Calculated properties

| Formula | Symmetry | Case | lab value | Theory | Remark | Result |
|---|---|---|---|---|---|---|
| Ca-Pt-Zn compound Ca2Pt2Zn | #65 | - | - | r2SCAN | - | cell volume per atom 22.4 Å3/atom |
| NaMgVO4 | R-3 | - | - | r²SCAN+rVV10 | - | bulk modulus B_0 75 GPa |
| lithium iron oxide (LiFe2O3) | #12 | - | - | r²SCAN+U | - | max. atomic moment 3.87 μB; magnetisation μ_0M 0.00 T; energy gain of the FM state over the most stable alternative spin configuration -108 meV per magnetic atom |
| Sr-Ag-Bi compound SrAgBi | #186 | - | - | PBE | - | crystallographic density D_x 7.34 g cm⁻³; decomposition energy (negative if stable) -58 meV per atom; cohesive energy of the solid 2.84 eV/atom; D(E_F) 0.02 per eV per atom |
| CsAg2F7 | Pmc21 | - | - | r2SCAN | - | crystallographic density D_x 4.45 g cm⁻³; decomposition energy (negative if stable) 19 meV per atom; cohesive energy of the solid 2.87 eV/atom |
| Tl2SiCl6 | Fm-3m | - | - | r2SCAN | - | cell volume per atom 25.7 Å3/atom |
| CaCu5-type ThIr5 | - | compare: mixture | volume = 17.51 Å³/atom (diffraction) | PBEsol | - | PBEsol equilibrium volume 17.33 Å3/atom; E_f (PBEsol) -0.375 eV/atom |
| ordered Ba0.2Ca0.8S | #12 | - | - | r²SCANh | - | cell volume per atom 25.1 Å3/atom |
| sanguite (potassium copper trichloride) | - | - | - | r2SCAN | - | net magnetization 0.00 μB/atom |
| AlGeTe | P-3m1 | - | - | r²SCAN+rVV10 | - | E_f -0.33 eV/atom |
| strontium manganese bismuth fluoride (SrMnBiF) | #129 | - | - | r2SCAN | - | cell volume per atom 23.1 Å3/atom |
| Eu-In compound EuIn2 | #164 | - | EuIn2 (P63/mmc): volume = 28.11 Å³/atom (diffraction) | PBE | - | cell volume per atom 28.5 Å3/atom |
| Li2VBr4 | Cmmm | - | - | r²SCAN+U+rVV10 | - | max. atomic moment 2.58 μB; magnetisation μ_0M 0.00 T; energy gain of the FM state over the most stable alternative spin configuration -7 meV per magnetic atom |
| CsTlO2 | R-3m | - | - | r2SCAN | - | first-stage gravimetric O2 release capacity 4.3 % |
| Y2Al2C3 | R-3m | - | - | r²SCAN+D3 | - | E_f -0.51 eV/atom |
| sodium metaborate (NaBO2) | #14 | - | NaBO2 (R-3c): density = 2464 kg/m³, or 2.464 g/cm³ (298 K) | r2SCAN | - | crystallographic density D_x 2.48 g cm⁻³; decomposition energy (negative if stable) 35 meV per atom |
| Ba-Pd compound BaPd | #63 | - | - | r2SCAN | - | cell volume per atom 30.6 Å3/atom |
| CsFeF3 | Cm | - | - | r2SCAN | - | E_f -2.65 eV/atom |
| La-Co-Sn compound La2CoSn4 | #2 | spin-restricted | - | r2SCAN | - | crystallographic density D_x 7.37 g cm⁻³; cohesive energy of the solid 4.26 eV/atom; D(E_F) 0.603 per eV per atom |
| Sr-Co-Ga compound SrCo5Ga6 | #191 | double counting: fixed, kelvin: 600 | - | PBEsol+DMFT at 600 K with a fixed double counting, paramagnetic | - | paramagnetic DMFT band gap 0.0 eV; DMFT mass enhancement 1.9; DMFT Sommerfeld coefficient per mole of formula units 87.9 mJ/(mol K²); maximum persistent local magnetic moment along one axis in the paramagnetic state (DMFT) 0.8 μB; largest single-axis instantaneous local moment from dynamical mean-field theory 1.60 μB |
| LaZnNTe | #186 | - | - | an optimally tuned hybrid (PBE-based) | - | tuned fraction of short-range exact exchange 14.0 %; position variance ⟨r²⟩ − ⟨r⟩² of the tuning Wannier function 2.53 Å² |
| Y2SbO2 | #139 | - | - | r2SCAN | - | computed energy band gap 0.00 eV |
| cubic perovskite cesium cadmium chloride | - | - | volume = 28.12 Å³/atom (diffraction) | r2SCAN | - | cell volume per atom 29.1 Å3/atom |
| rubidium tin oxide (Rb2Sn2O3) | #166 | - | - | r²SCAN+U | - | net magnetization 0.00 μB/atom |
| Rb-Sr-Pd-Tl compound RbSrPd4Tl2 | #10 | - | - | r2SCAN | - | crystallographic density D_x 7.88 g cm⁻³; decomposition energy (negative if stable) 53 meV per atom; cohesive energy of the solid 3.23 eV/atom; D(E_F) 0.40 per eV per atom |
| Be2B2O5 | I-42m | - | - | r2SCAN | - | E_f -2.65 eV/atom |
| yttrium iron nitride (YFeN2) | #122 | - | - | r2SCAN | - | crystallographic density D_x 5.11 g cm⁻³; cohesive energy of the solid 5.46 eV/atom |
| Na-Ra-Bi compound NaRaBi | #189 | - | - | r²SCAN+rVV10 | - | net magnetization 0.00 μB/atom |
| niobium vanadium carbide (NbVC2) | #141 | spin-restricted | - | r2SCAN | - | E_f -0.51 eV/atom |
| lutetium oxychloride (LuOCl) | #166 | - | - | G0W0 with spin-orbit coupling | - | computed energy band gap 6.97 eV |
| nickel aluminum silicide (Ni2AlSi) | #139 | - | - | PBE | - | cell volume per atom 11.5 Å3/atom |
| uranium ruthenium palladium carbide (U2Ru5PdC2) | #123 | - | - | r²SCAN+rVV10 | the magnetic order is undecided | net magnetization 0.00 μB/atom |